First-principles data

With DFT-r2SCAN, we obtain for Ta2Mn3Ni (space group P6_3/mmc) a volume of 13 Å³ per atom.
With DFT-HSE06, we obtain for MgIn8 (space group I4/mmm) a volume of 26 Å³ per atom.
With PET-OMAD-S (machine-learned potential), we obtain for WAl (space group Fd-3m) a volume of 15 Å³ per atom.
Calculations on FeCo4Ni2Pd (space group Pm) with DFT-r2SCAN yield a volume of 11 Å³ per atom.
With rev-vdW-DF2, we obtain for HfZrS4 (space group C2/c) a volume of 22 Å³ per atom.
With r2SCAN0, we obtain for Mg2Cd2SeTe3 (space group Amm2) a volume of 32 Å³ per atom.
With MACE-MPA-0 (machine-learned potential), we obtain for ZrCo6Si6 (space group P6/mmm) a volume of 12 Å³ per atom.
With PET-OMat-S (machine-learned potential), we obtain for NiFe2Se4 (space group C2/m) a volume of 17 Å³ per atom.
Experiment gives Ti5Ga3 (P63/mcm) a volume of 16.55 Å³/atom (diffraction). With MACE-MPA-0 (machine-learned potential), we obtain for Ti5Ga3 (space group I4/mcm) a volume of 16 Å³ per atom.
Calculations on Y2Sc2Cu4O4TeSe3 (space group I4mm) with SevenNet-0 (machine-learned potential) yield a volume of 16 Å³ per atom.
Calculations on Ta5Mo2 (space group C2/m) with EAM (force field) yield a volume of 17 Å³ per atom.
Calculations on Nb2Co3Ag (space group Ama2) with PET-OMat-S (machine-learned potential) yield a volume of 14 Å³ per atom.
Calculations on Ta3V3RhNi (space group R3) with DFT-PBEsol yield a volume of 15 Å³ per atom.
With N12, we obtain for Sr3RhC3P2N (space group Pm) a volume of 21 Å³ per atom.
As measured, GaSe (P63/mmc) has a volume of 24.24 Å³/atom (diffraction). With r2SCAN+D3(BJ), we obtain for GaSe (space group Cm) a volume of 25 Å³ per atom.
With DFT-r2SCAN, we obtain for In3Ga2PSb4 (space group Imm2) a volume of 31 Å³ per atom.